Computed values

1. LiAgH₂ (space group Pmn2₁, no. 31): HSE06@PBE computed energy band gap 2.6 eV
2. Al₆PAs₅ (space group Cm, no. 8): hybrid DFT (HSE06) computed energy band gap 2.1 eV
3. Ca₃Hg₂ (space group P4/mbm, no. 127), (110) biaxial strain, ε = -0.75%: DFT (r2SCAN) computed energy band gap 0.0 eV
4. Ge₂SSe, 2D sheet: hybrid DFT (HSE06) computed energy band gap 1.3 eV
5. rutile (titanium dioxide): DFT (PBE) computed energy band gap 1.9 eV [observed: band gap = 3.0 eV (rutile, bulk)]
6. SrZnOsO4 (space group I4mm): DFT (PBEsol) computed energy band gap 0.0 eV
7. Ga₄Te₃S (space group P3m1, no. 156), (0001) biaxial strain, ε = -1%: PBE+D3 computed energy band gap 0.5 eV
8. Zn3S2Se (space group P63mc): HSEsol computed energy band gap 2.7 eV
9. GeBi2SeTe3, sheet: optB88-vdW computed energy band gap 0.7 eV
10. HfTa₂NbN₄ (space group P-6m2, no. 187), P-6m2 configuration, 20% heteroatomic pairs: DFT (r2SCAN) computed energy band gap 0.0 eV
11. GaIn₂BN₄ (space group Pm, no. 6): DFT (PBE) computed energy band gap 0.6 eV
12. Ga₄TeSe₃ (space group P3m1, no. 156), -3% (0001) biaxial strain, out-of-plane dimension fixed: PBE0@PBE computed energy band gap 1.7 eV
13. Au₃In₃N₂P₂ (space group P4mm, no. 99): DFT (PBEsol) computed energy band gap 0.0 eV
14. MoS2, sheet, +0.5% biaxial strain in its plane: DFT (PBEsol) computed energy band gap 0.0 eV
15. Al₅Ga₃Te₄Se₄, 2D sheet, biaxial in-plane strain ε = -1.6%: DFT (PBEsol) computed energy band gap 1.0 eV
16. Ga₄Al₄P₇As (space group P3m1, no. 156), uniaxial [0001] strain of +1%, laterally clamped: PBE0@PBE computed energy band gap 2.5 eV
17. α-aluminum arsenate, keeping the AlPO₄ lattice: hybrid DFT (HSE06) computed energy band gap 5.8 eV
18. SnGe₂Si₃N₈ (space group Pm, no. 6): r²SCAN0 computed energy band gap 5.0 eV
19. Ti₄Al₂CN (space group P-3m1, no. 164), +2.25% (0001) biaxial strain, out-of-plane dimension fixed: DFT (PBE) computed energy band gap 0.0 eV
20. TiSiC₂ (space group P3m1, no. 156): DFT (PBE) computed energy band gap 1.1 eV
21. CdZnS₂ (space group P3m1, no. 156), (10-10) biaxial strain, ε = +2%: HSE06@PBE computed energy band gap 2.1 eV
22. SmCo2Ge2 (space group I4/mmm), -2.4% biaxial strain in the (001) plane, other dimensions held: DFT (PBEsol) computed energy band gap 0.0 eV
23. Zr₃TiSe₈ (space group Pmm2, no. 25): DFT (r2SCAN) computed energy band gap 0.6 eV
24. Li₂TeO₃ (lithium tellurite) (space group C2/c, no. 15), (001) biaxial strain, ε = -1.2%: HSE06@PBE computed energy band gap 4.6 eV
25. BaAlGeH (space group P3m1, no. 156), under uniaxial strain of -0.75% in the [0001] direction: GW (G0W0 from PBE) computed energy band gap 1.0 eV
26. WMoSe₃Te (space group P3m1, no. 156): DFT (PBE) computed energy band gap 0.6 eV
27. TiZrO4 (space group P-4m2): HSE03 computed energy band gap 3.5 eV [observed: TiZrO4 (alloy, Pbcn): band gap = 3.65 eV (diffuse reflectance at room temperature)]
28. LuScO3 (space group R3m), +3% uniaxial strain along [0001]: PBE0 computed energy band gap 5.5 eV
29. Sn₃Ge₄Si₃ (space group Cm, no. 8), +1.6% (100) biaxial strain, out-of-plane dimension fixed: DFT (PBE) computed energy band gap 0.0 eV
30. Ba₂LaTaO₆ (space group R-3, no. 148): DFT (PBE) computed energy band gap 3.7 eV
31. PtPdSe₂S₂ (space group P-1, no. 2), under uniaxial strain of -3% in the [001] direction: rev-vdW-DF2 (remark: doubtful: the gap is so narrow that the bands may be crossed or inverted) computed energy band gap 0.1 eV
32. hexagonal boron nitride, (0001) biaxial strain, ε = -2%: GW (G0W0 from PBE) computed energy band gap 5.3 eV [observed: unstrained BN (hexagonal (α-BN), P63/mmc): band gap = 6.0 eV (approximate)]